First-principles data

Task: estimate the DFT (LDA) result for IrPtGeSi [P21/m].
Answer: calculated VBM–CBM gap 0.00 eV

Measurements on Cd0.5Zn0.5S0.5Se0.5 (wurtzite, P63mc) find a band gap of 2.45 eV (film, 300 K, optical transmission).
Task: estimate the HSE06@PBE result for an ordered Cd0.5Zn0.5S0.5Se0.5(010) slab [Pmc21] (14.1 Å film).
Answer: calculated VBM–CBM gap 2.27 eV

Q: What does DFT-PBE give for a WMn2Sn(110) slab [Fm-3m] (8.6 Å film) (remark: doubtful)?
A: The calculated VBM–CBM gap is 0.00 eV.

Measurements on WSSe (R3m) find an optical gap of 1.84 eV (film, 1 layer, photoluminescence band centre).
Q: What does RPBE give for a 2D sheet of WSSe [R3m] (2 layers)?
A: The calculated VBM–CBM gap is 1.01 eV.

In experiments on WMoS2Se2 (alloy, P63/mmc), the optical gap is 1.74 eV (nanostructure, UV-Vis absorbance).
Q: What does HSE06@PBE give for WMoS2Se2 [Cm]?
A: The calculated VBM–CBM gap is 1.32 eV.

Task: estimate the DFT (LDA) result for a BaFe2PAs(100) slab [I4mm] (7.7 Å film) (remark: doubtful).
Answer: calculated VBM–CBM gap 0.00 eV

In the lab, bulk InN (zincblende, F-43m) shows a band gap of 0.61 eV (direct).
Task: estimate the hybrid DFT (HSE06) result for the (110) surface of InN [F-43m] (14.1 Å film).
Answer: calculated VBM–CBM gap 0.95 eV

Task: estimate the HSE06@PBE result for Cd2PI [P3m1].
Answer: calculated VBM–CBM gap 0.83 eV

Measurements on InTe (I4/mcm) find a band gap of 0.22 eV (polycrystal, optical absorption).
Task: estimate the DFT (LDA) result for InTe [P63/mmc].
Answer: calculated VBM–CBM gap 0.00 eV

In the lab, Al2Cu (Al2Cu type, I4/mcm) shows a band gap of 0 eV (a metal, no gap).
Task: estimate the DFT-PBEsol result for Al2Cu [C2/m].
Answer: calculated VBM–CBM gap 0.00 eV

In the lab, InS (Pnnm) shows a band gap of 1.9 eV (orthorhombic).
Q: What does PW91 give for orthorhombic InS [Pnnm]?
A: The calculated VBM–CBM gap is 0.84 eV.

Task: estimate the DFT (LDA) result for ordered Zn0.5Cd0.5In2S4 [F-43m].
Answer: calculated VBM–CBM gap 0.88 eV

In experiments on bulk SnO2 (rutile, P42/mnm), the band gap is 3.7 eV.
Q: What does DFT-PBE give for a stannic oxide(0001) slab [P3121] (6.4 Å film)?
A: The calculated VBM–CBM gap is 1.46 eV.

Experiment gives In0.2Ga0.8As (alloy, F-43m) a band gap of 1.13 eV (film, 300 K, direct, epitaxial single crystal on (100) GaAs, n = 1e17 to 1e18 cm-3, electroreflectance).
Q: What does HSEsol give for an ordered In0.2Ga0.8As(11-20) slab [R3m] (8.1 Å film)?
A: The calculated VBM–CBM gap is 1.57 eV.

Measurements on CsCl (Pm-3m) find a band gap of 8.1 eV.
Task: estimate the DFT-PBE result for rock-salt cesium chloride.
Answer: calculated VBM–CBM gap 5.05 eV

Task: estimate the BLYP+D3 result for an ordered Ge0.5Si0.5C(11-20) slab [R3m] (4.7 Å film, hydrogen-capped).
Answer: calculated VBM–CBM gap 3.10 eV